Computed values

[DFT (PBEsol)] hexagonal diamond silicon, +2.25% shear strain between [1-100] and [11-20] (remark: without LO-TO splitting): highest Γ-point phonon frequency = 504 cm⁻¹; vs expt.: unstrained Si (4-layer polytype, P63/mmc): highest zone-centre phonon = 516 cm⁻¹ (powder, Raman at room temperature)
[PET-OMAD-S (machine-learned potential)] C2PSc2 (space group I4/mmm) (remark: without LO-TO splitting): highest Γ-point phonon frequency = 931 cm⁻¹
[DFT (PBEsol)] cubic BAs (space group F-43m), at 10 GPa (remark: without LO-TO splitting): highest Γ-point phonon frequency = 738 cm⁻¹; vs expt.: BAs (zinc blende, F-43m) at ambient pressure: highest zone-centre phonon = 698 cm⁻¹ (single crystal, 294 K, Raman spectroscopy)
[DFT (PBEsol)] MoNNb (space group P3m1) (remark: without LO-TO splitting): highest Γ-point phonon frequency = 494 cm⁻¹
[DFT (r2SCAN)] Al2CuTi (space group P-6m2) (remark: without LO-TO splitting): highest Γ-point phonon frequency = 343 cm⁻¹
[DFT (PBEsol)] K2PdC2 (space group P-3m1), +1.5% uniaxial strain along [0001] (remark: without LO-TO splitting): highest Γ-point phonon frequency = 1792 cm⁻¹; vs expt.: unstrained K2PdC2 (P-3m1): highest zone-centre phonon = 1850 cm⁻¹ (powder, Raman)
[EAM (force field)] TaW7 (space group Pm-3) (remark: without LO-TO splitting): highest Γ-point phonon frequency = 282 cm⁻¹
[DFT (LDA)] KScTe2 (space group R-3m) (remark: without LO-TO splitting): highest Γ-point phonon frequency = 243 cm⁻¹
[SevenNet-l3i5 (machine-learned potential)] B1 hafnium nitride, +3% uniaxial strain along [001], other dimensions held (remark: without LO-TO splitting): highest Γ-point phonon frequency = 423 cm⁻¹
[MACE-MPA-0 (machine-learned potential)] CNbPV (space group R3m) (remark: without LO-TO splitting): highest Γ-point phonon frequency = 522 cm⁻¹
[DFT (r2SCAN)] AlB2-type yttrium diboride (remark: without LO-TO splitting): highest Γ-point phonon frequency = 613 cm⁻¹
[SevenNet-l3i5 (machine-learned potential)] C2Hf2NTa (space group P-3m1) (remark: without LO-TO splitting): highest Γ-point phonon frequency = 605 cm⁻¹
[PET-OMAD-S (machine-learned potential)] Ag2MgSc (space group Fm-3m) (remark: without LO-TO splitting): highest Γ-point phonon frequency = 240 cm⁻¹
[DFT (PBEsol)] Al3As2GaN2 (space group P-4m2) (remark: without LO-TO splitting): highest Γ-point phonon frequency = 540 cm⁻¹
[DFT (PBEsol)] CuIr (space group P-6m2) (remark: without LO-TO splitting): highest Γ-point phonon frequency = 249 cm⁻¹
[DFT (PBEsol)] Ru3Ta (space group Pm-3m) (remark: without LO-TO splitting): highest Γ-point phonon frequency = 209 cm⁻¹
[DFT (PBEsol)] OsO2 (osmium dioxide) (space group P42/mnm) (remark: without LO-TO splitting): highest Γ-point phonon frequency = 731 cm⁻¹; vs expt.: highest zone-centre phonon = 725 cm⁻¹ (single crystal, 295 K, Raman)
[DFT (PBEsol)] antifluorite Mg2Sn (space group Fm-3m), +2% biaxial strain in the (001) plane (remark: without LO-TO splitting): highest Γ-point phonon frequency = 223 cm⁻¹; vs expt.: unstrained Mg2Sn (antifluorite, Fm-3m): highest zone-centre phonon = 221 cm⁻¹ (ceramic, 300 K, Raman spectroscopy)
[PET-OMat-S (machine-learned potential)] AlC2Mo (space group P-6m2) (remark: without LO-TO splitting): highest Γ-point phonon frequency = 666 cm⁻¹
[PET-OMAD-S (machine-learned potential)] hcp Sc (space group P63/mmc), -4.5% uniaxial strain along [0001], other dimensions held (remark: without LO-TO splitting): highest Γ-point phonon frequency = 228 cm⁻¹; vs expt.: unstrained Sc (P63/mmc): highest zone-centre phonon = 230.5 cm⁻¹ (inelastic neutron scattering)
[PET-OMAD-S (machine-learned potential)] AlB2-type vanadium diboride, at 15 GPa (remark: without LO-TO splitting): highest Γ-point phonon frequency = 995 cm⁻¹
[PET-OMat-S (machine-learned potential)] LiPd (space group P-6m2) (remark: without LO-TO splitting): highest Γ-point phonon frequency = 380 cm⁻¹
[DFT (PBEsol)] fluorite calcium fluoride (remark: without LO-TO splitting): highest Γ-point phonon frequency = 320 cm⁻¹; vs expt.: highest zone-centre phonon = 323 cm⁻¹ (fluorite, single crystal, 300 K, Raman spectroscopy)
[PET-OMat-S (machine-learned potential)] LuPdSb (space group F-43m), on the lattice of LuNiSb (remark: without LO-TO splitting): highest Γ-point phonon frequency = 194 cm⁻¹